We ran GGA-PBE on As₄Ni₃Tb₃ (space group I4̄3d, no. 220) and found that its unit cell dimension a is 9.056 angstrom.
We ran GGA-PBEsol on Pb3C2Ge (space group Cmc21) (at 2 GPa) and found that its unit cell dimension a is 3.600 angstrom, its b is 23.84 angstrom, its lattice parameter c is 5.917 angstrom, its density is 9.393 g/cc, its average nearest-neighbor distance ⟨dNN⟩ is 2.346 angstrom and its shortest C–neighbor distance in the first coordination shell is 2.241 angstrom.
We ran PBE+D3(BJ) on ordered Sn₀.₅Ge₀.₅S₂ (space group P2/m, no. 10) and found that its unit cell dimension a is 5.765 angstrom, its b is 3.539 angstrom, its lattice parameter c is 6.151 angstrom, its density is 4.228 g/cc, its average nearest-neighbor distance ⟨dNN⟩ is 2.463 angstrom and its cell angle beta (conventional cell) is 90.15 degrees.
We ran r²SCAN on CaGa₂O₆Pb (space group R3̄, no. 148) (at a pressure of 3 GPa) and found that its unit cell dimension a is 5.284 angstrom, its lattice parameter c is 16.45 angstrom, its density is 6.045 g/cc, its average nearest-neighbor distance ⟨dNN⟩ is 2.001 angstrom and its Pb-site bond length averaged over the 6 nearest neighbours is 2.169 angstrom.
We ran GGA-PBEsol on monoclinic HfO2 (space group P21/c) (-1% biaxial strain in the (010) plane) and found that its unit cell dimension a is 5.048 angstrom, its b is 5.214 angstrom, its lattice parameter c is 5.213 angstrom, its density is 10.34 g/cc, its average nearest-neighbor distance ⟨dNN⟩ is 2.068 angstrom and its shortest O–neighbor distance in the first coordination shell is 2.037 angstrom. As measured, HfO2 (P21/c) has a = 5.117, b = 5.175, c = 5.291 Å (on the paper's own axes). As measured, unstrained HfO2 (monoclinic, baddeleyite type, P21/c) has a density of 10.108 g/cm³ (298 K, X-ray density).
We ran GGA-PBEsol on C₂HfTaV (space group R3m, no. 160) and found that its unit cell dimension a is 3.108 angstrom, its lattice parameter c is 21.95 angstrom, its density is 11.78 g/cc and its average nearest-neighbor distance ⟨dNN⟩ is 2.146 angstrom.
We ran GGA-PBE on AuCuO₂ (space group R3̄m, no. 166) (at a pressure of 4 GPa) and found that its unit cell dimension a is 3.006 angstrom, its lattice parameter c is 18.24 angstrom, its density is 10.21 g/cc, its average nearest-neighbor distance ⟨dNN⟩ is 2.015 angstrom, its shortest O–neighbor distance in the first coordination shell is 2.015 angstrom and its d_max from O to its first coordination shell is 2.016 angstrom.
We ran PBE+D3(BJ) on BrPZn₂ (space group R3m, no. 160) (+1% isotropic strain within the (0001) plane) and found that its unit cell dimension a is 4.025 angstrom, its lattice parameter c is 20.24 angstrom, its density is 4.239 g/cc, its average nearest-neighbor distance ⟨dNN⟩ is 2.370 angstrom, its shortest Br–neighbor distance in the first coordination shell is 2.650 angstrom and its d_max from Br to its first coordination shell is 2.650 angstrom.
We ran GGA-PBEsol on Ta3V3GaGe (space group R3) and found that its unit cell dimension a is 7.022 angstrom, its lattice parameter c is 8.453 angstrom, its density is 11.56 g/cc, its average nearest-neighbor distance ⟨dNN⟩ is 2.529 angstrom, its shortest Ga–neighbor distance in the first coordination shell is 2.739 angstrom and its d_max from Ga to its first coordination shell is 2.808 angstrom.
We ran GGA-PBE on Al₃B₅V₃ (space group P6₃/mmc, no. 194) and found that its unit cell dimension a is 3.421 angstrom and its lattice parameter c is 24.52 angstrom.
We ran GGA-PBE on CoMnNi₆ (space group P4/mmm, no. 123) (under uniaxial strain of +3% in the [001] direction) and found that its unit cell dimension a is 3.509 angstrom, its lattice parameter c is 7.326 angstrom, its density is 8.579 g/cc, its average nearest-neighbor distance ⟨dNN⟩ is 2.481 angstrom, its shortest Ni–neighbor distance in the first coordination shell is 2.481 angstrom and its d_max from Ni to its first coordination shell is 2.568 angstrom.
We ran DFT-LDA on Cr5Te8 (space group C2/m) (+1% biaxial strain in the (001) plane) and found that its unit cell dimension a is 11.31 angstrom, its b is 7.796 angstrom, its lattice parameter c is 8.694 angstrom, its density is 7.268 g/cc, its average nearest-neighbor distance ⟨dNN⟩ is 2.638 angstrom and its shortest Cr–neighbor distance in the first coordination shell is 2.622 angstrom.
When Ca₂Cl₂CuO₂ (space group I4/mmm, no. 139) is calculated with GGA-PBEsol, the unit cell dimension a is 3.830 angstrom, the lattice parameter c is 14.91 angstrom, the density is 3.745 g/cc and the average nearest-neighbor distance ⟨dNN⟩ is 2.307 angstrom. When it is measured, a = 3.866, c = 14.975 Å (K2NiF4 type, X-ray diffraction).
When ordered Ge₀.₇₅Si₀.₂₅ (space group P3m1, no. 156) (under uniaxial strain of -0.5% in the [0001] direction) is calculated with GGA-PBEsol, the unit cell dimension a is 3.950 angstrom, the lattice parameter c is 6.476 angstrom, the density is 4.668 g/cc, the average nearest-neighbor distance ⟨dNN⟩ is 2.411 angstrom, the shortest Si–neighbor distance in the first coordination shell is 2.403 angstrom and the d_max from Si to its first coordination shell is 2.409 angstrom.
When L12 NbRu₃ is calculated with GGA-PBE, the unit cell dimension a is 3.892 angstrom, the density is 11.15 g/cc and the average nearest-neighbor distance ⟨dNN⟩ is 2.752 angstrom.
When Al₃InO₈Zn₂ (space group Cm, no. 8) (under uniaxial strain of +2% in the [100] direction) is calculated with GGA-PBE, the unit cell dimension a is 17.61 angstrom, the b is 3.166 angstrom, the lattice parameter c is 5.516 angstrom, the density is 4.943 g/cc, the average nearest-neighbor distance ⟨dNN⟩ is 1.937 angstrom and the shortest O–neighbor distance in the first coordination shell is 1.819 angstrom.
We ran GGA-PBEsol on LaO₆Y₃ (space group Cm, no. 8) (under uniaxial strain of -0.8% in the [001] direction) and found that its unit cell dimension a is 13.33 angstrom, its b is 3.694 angstrom, its lattice parameter c is 6.443 angstrom, its density is 5.984 g/cc, its average nearest-neighbor distance ⟨dNN⟩ is 2.248 angstrom and its shortest La–neighbor distance in the first coordination shell is 2.310 angstrom.
We ran r²SCAN on Ta2Al3C4 (space group P63/mmc) (at 10 GPa) and found that its unit cell dimension a is 3.243 angstrom, its lattice parameter c is 21.13 angstrom, its density is 8.467 g/cc, its average nearest-neighbor distance ⟨dNN⟩ is 2.025 angstrom, its shortest Ta–neighbor distance in the first coordination shell is 2.185 angstrom and its d_max from Ta to its first coordination shell is 2.410 angstrom.
We ran GGA-PBE on ordered MnS₀.₅Te₀.₅ (space group P2₁/m, no. 11) (under uniaxial strain of -0.8% in the [001] direction) and found that its unit cell dimension a is 6.677 angstrom, its b is 3.828 angstrom, its lattice parameter c is 6.670 angstrom, its density is 5.584 g/cc, its average nearest-neighbor distance ⟨dNN⟩ is 2.625 angstrom and its shortest Mn–neighbor distance in the first coordination shell is 2.554 angstrom.
We ran GGA-PBE on As₂HKO₆ (space group P2₁/c, no. 14) (+1.2% isotropic strain within the (100) plane) and found that its unit cell dimension a is 6.150 angstrom, its b is 9.942 angstrom, its lattice parameter c is 9.469 angstrom, its density is 3.295 g/cc, its average nearest-neighbor distance ⟨dNN⟩ is 1.706 angstrom and its shortest O–neighbor distance in the first coordination shell is 1.010 angstrom.
When Ti2Nb5 (space group C2/m) (+2% biaxial strain in the (001) plane) is calculated with GGA-PBE, the unit cell dimension a is 19.38 angstrom, the b is 4.726 angstrom, the lattice parameter c is 2.792 angstrom, the density is 7.316 g/cc, the average nearest-neighbor distance ⟨dNN⟩ is 2.792 angstrom and the shortest Nb–neighbor distance in the first coordination shell is 2.792 angstrom.
We ran GGA-PBE on CoCuP₂Y (space group I4̄m2, no. 119) and found that its unit cell dimension a is 3.862 angstrom, its lattice parameter c is 9.669 angstrom, its density is 6.295 g/cc, its average nearest-neighbor distance ⟨dNN⟩ is 2.431 angstrom, its shortest Y–neighbor distance in the first coordination shell is 2.973 angstrom and its d_max from Y to its first coordination shell is 3.094 angstrom.
We ran GGA-PBEsol on SrPbTi2O6 (space group P4mm) and found that its unit cell dimension a is 5.509 angstrom, its lattice parameter c is 3.985 angstrom, its density is 6.681 g/cc and its average nearest-neighbor distance ⟨dNN⟩ is 2.038 angstrom.
When Ti2Mo3Ni (space group Cm) (at 3 GPa) is calculated with GGA-PBE, the unit cell dimension a is 9.218 angstrom, the b is 2.638 angstrom, the lattice parameter c is 8.418 angstrom, the density is 8.123 g/cc, the average nearest-neighbor distance ⟨dNN⟩ is 2.617 angstrom and the shortest Mo–neighbor distance in the first coordination shell is 2.584 angstrom.